According to PET-OMAD-S (machine-learned potential), CuInTe2 (I-42d) (at 1.5 GPa) has a mean atomic volume of 28.9 Å³/atom. Measurements on CuInTe2 (I-42d) at ambient pressure find a volume of 29.33 Å³/atom (diffraction).
At the PBEsol level, AlB2-type HfB2 (P6/mmm) shows a mean atomic volume of 9.7 Å³/atom. Experiment gives it a volume of 9.90 Å³/atom (diffraction).